DFT results

Ag2CdGeTe4 in I-42m, no. 121 | r2SCAN | atomic volume: 32.3 Å³/atom
wurtzite InSb in P63mc, -3% biaxial strain in the (0001) plane | PET-OMAD-S (machine-learned potential) | atomic volume: 33.2 Å³/atom; vs lab value: unstrained InSb (F-43m): volume = 34.12 Å³/atom (diffraction)
Ca3PN3 in P4/mmm, no. 123, with the lattice vectors of Ca3BN3 | HSE06 | electronic density of states near the Fermi level (within about 0.2 eV): 0.246 states/eV per atom
Rb2NaInF6 in I4/m, no. 87, +3.6% (110) biaxial strain | PBEsol | c-axis lattice parameter: 9.012 Å | density: 4.082 g cm⁻³ | mean nearest-neighbour distance: 2.276 Å | shortest In–neighbor distance in the first coordination shell: 2.072 Å | maximum first-shell bond length around indium: 2.103 Å | strain perpendicular to the (110) plane: -2.147 %
InGa3P2As2 in Amm2, no. 38 | PBEsol | atomic volume: 22.7 Å³/atom
Hf3TaNi2 in Fmm2, no. 42 | SevenNet-0 (machine-learned potential) | lowest zone-centre optic mode frequency (negative when imaginary): 63.57 cm-1
Pt2Cu5Ni in I4/mmm, no. 139, -1% (100) biaxial strain | PBEsol | total energy per atom referenced to zero strain: 2.455 meV atom⁻¹ | avg. in-plane stress (+ = tension): -3.247 GPa
AuPd2Sn2Sb in R-3m, no. 166 | PBEsol (remark: without LO-TO splitting) | top zone-centre optical mode: 164 cm-1
Rb2NaCdF6 in Fm-3m, no. 225 | optPBE-vdW | atomic volume: 17.3 Å³/atom
In3GaSe3S in Cm, no. 8, at a pressure of 2 GPa | rVV10 (remark: without LO-TO splitting) | top zone-centre optical mode: 275 cm-1
HfZrTiS6 in P312, no. 149 | r2SCAN+D3(BJ) | atomic volume: 21.4 Å³/atom
AgCuCdSnS4 in I-4, no. 82 | PET-OMat-S (machine-learned potential) | bulk modulus: 56 GPa